DFT results

When CuFePt2F12 (P-1) is calculated with HSEsol, the net spin moment is 0.31 Bohr magnetons per atom.
When hcp Ag is calculated with GFN1-xTB (tight binding), the volume is 18.9 Å³/atom. When Ag (P63/mmc) is measured, the volume is 17.81 Å³/atom (diffraction).
We ran PBE on wurtzite GaN (P6_3mc, No. 186) and found that its lattice parameter a is 3.218 angstrom, its unit-cell parameter c is 5.243 angstrom, its ρ is 5.912 g/cm^3 and its ⟨dNN⟩ is 1.967 angstrom. Experiment gives it a = 3.189, c = 5.182 Å (hexagonal, 300 K) and a density of 6.1 g/cm³ (298 K).
We ran PBE on Ba2O9SrZr3 (Cmmm, No. 65) (on the lattice of Ba2SrTi3O9) and found that its calculated band gap Eg is 3.43 eV.
When YAlO3 (R-3c) is calculated with revPBE, the calculated band gap Eg is 5.08 eV.
When CrLiRu2 (Fm-3m, No. 225) is calculated with r2SCAN, the volume is 12.2 Å³/atom.
When CCoO3 (R-3c, No. 167) is calculated with PBE, the ρ is 4.150 g/cm^3, the ⟨dNN⟩ is 1.461 angstrom, the lattice parameter a is 4.678 angstrom, the unit-cell parameter c is 15.07 angstrom and the ⟨dNN⟩ (Co site, 6-fold coordination) is 2.118 angstrom. Experimentally, CCoO3 (R-3c) has a density of 4.1 g/cm³ (spherocobaltite) and a = 4.68 Å (cobaltocalcite).
When CO2 (I-4m2, No. 119) is calculated with PBE (remark: doubtful), the mh* (harmonic average over directions) is 2.175 m₀.
When AgNaSn (P6_3/mmc, No. 194) is calculated with SevenNet-0 (machine-learned potential), the lowest zone-center optical phonon frequency (negative if imaginary) is 31.82 1/cm.
When HfN2Zr (P4/mmm, No. 123) (-1% uniaxial strain along [100]) is calculated with PBEsol (remark: without LO-TO splitting), the maximum zone-center phonon frequency (no LO-TO splitting) is 534 1/cm.
We ran LDA (VWN) on CoSiTi (Pnma, No. 62) (on the lattice of ScCoSi) and found that its density of states N(E) averaged over approximately EF ± 0.4 eV is 0.883 states/eV per atom.
When Cu2MgS4Sn (P-3m1, No. 164) (at 2 GPa) is calculated with PBE, the density of states N(E) averaged over approximately EF ± 0.2 eV is 0.562 states/eV per atom.
When Mo3S3Se5W (P3m1, No. 156) (-3.6% biaxial strain in the (0001) plane) is calculated with PET-OMat-S+D3(BJ) (machine-learned potential), the strain energy is 38.04 meV atom⁻¹ and the half-trace of the in-plane stress tensor (compression negative) is -9.399 GPa.
We ran PET-MAD-S 1.6 (machine-learned potential) on AsMgPSi (R3m, No. 160) and found that its bulk elastic modulus is 57 GPa.
We ran PBE+D4 on AuGaOSe (Pmm2, No. 25) (at 2 GPa) and found that its density of states N(E) averaged over approximately EF ± 0.2 eV is 0.409 states/eV per atom.
We ran PBE0@PBE on AlNO4 (P3_121, No. 152) (+4.5% shear strain between [0001] and [1-100]) and found that its calculated band gap Eg is 8.56 eV.
When alpha-alane (AlH3) (-2% uniaxial strain along [0001]) is calculated with PBE (remark: doubtful), the mh* (harmonic average over directions) is 1.770 m₀.
When PPd3 (Pnma, No. 62) (+1.6% uniaxial strain along [010], other dimensions held) is calculated with PET-OMAD-S (machine-learned potential), the strain energy is 2.672 meV atom⁻¹ and the uniaxial tensile stress (negative in compression) is 3.631 GPa.
When Ga3InSe3Te (P3m1, No. 156) is calculated with PET-OMAD-S+D3(BJ) (machine-learned potential), the volume is 25.3 Å³/atom.
We ran rev-vdW-DF2 on an ultrathin sheet of GeO (remark: doubtful: it relaxed to a cell whose proportions differ from the given one's by over 8%) and found that its conduction band minimum below the vacuum level is 2.90 eV.
When MoSeTe (R3m, No. 160) is calculated with LDA (remark: doubtful: it includes the strain energy of another functional's geometry), the ΔEf is -0.48 eV per atom.
When FeMnPt6 (P4/mmm, No. 123) is calculated with PBEsol, the ρ is 18.42 g/cm^3, the ⟨dNN⟩ is 2.723 angstrom, the lattice parameter a is 3.863 angstrom, the unit-cell parameter c is 7.742 angstrom and the ⟨dNN⟩ (Pt site, 12-fold coordination) is 2.733 angstrom.
We ran PBEsol on ScAlO3 (R32) and found that its electron band mass is 1.79 m₀.
When AlBN2 (R3m, No. 160) is calculated with r2SCAN, the volume is 8.2 Å³/atom.
When InNi2Sb (Pmn2_1, No. 31) (+1% uniaxial strain along [100]) is calculated with PBE, the lattice parameter a is 3.837 angstrom, the unit-cell parameter b is 6.058 angstrom, the unit-cell parameter c is 5.888 angstrom, the ρ is 8.589 g/cm^3, the ⟨dNN⟩ is 2.569 angstrom and the d_min(Sb–first shell) is 2.502 angstrom.
We ran r2SCAN on Ni3Si (Pm-3m, No. 221) (on the lattice of Ni3Ge) (remark: doubtful) and found that its density of states N(E) averaged over approximately EF ± 0.2 eV is 0.519 states/eV per atom.
When BaClF (P4/nmm, No. 129) (-1.5% biaxial strain in the (100) plane) is calculated with PBEsol (remark: without LO-TO splitting), the maximum zone-center phonon frequency (no LO-TO splitting) is 289 1/cm.
We ran LDA on a sheet of WSeTe (remark: doubtful) and found that its conduction band minimum below the vacuum level is 4.06 eV.
We ran LDA on O6RuSr2Ti (P4/mmm, No. 123) and found that its density of states N(E) averaged over approximately EF ± 0.2 eV is 0.380 states/eV per atom.
We ran WC on MoNW (R3m, No. 160) (at 1.5 GPa) and found that its calculated band gap Eg is 0.00 eV.
When cubic perovskite BaGeO3 is calculated with LDA, the volume is 11.6 Å³/atom.
We ran r2SCAN on InAlO3 (P63/mmc) (+1.5% biaxial strain in the (0001) plane, other dimensions held) and found that its calculated band gap Eg is 2.77 eV.